Compound, Symmetry, System, Method, Remark, Result, measured
white tin (Sn), -, "(100) slab, d_slab = 14.8 Å", DFT (r2SCAN), doubtful: it includes the strain energy of another functional's geometry, surface energy σ 0.52 J/m², Sn (I41/amd): mean surface energy 0.68 J/m² (at the melting point)
orthorhombic perovskite CrLaO3, -, -, DFT-LDA, not the ground state, unit-cell parameter a 5.407 Å; b-axis length 7.657 Å; unit cell dimension c 5.439 Å, "a = 5.483, b = 7.769, c = 5.522 Å (293 K, diffraction, on the paper's own axes)"
BTaO4, I41/amd, "(110) surface, 13.2 Å film", HSE06@PBE, -, CBM depth below vacuum 3.92 eV, -
monoclinic Ni3CoFe2 (100) surface, "C2, monoclinic", d_slab = 4.1 Å, DFT (PBE), -, mean density of states in a window of roughly ±0.2 eV centred on EF 1.107 states/eV per atom; degree of spin polarisation around EF -69.52 %; max. atomic spin moment ms 2.837 Bohr magnetons, -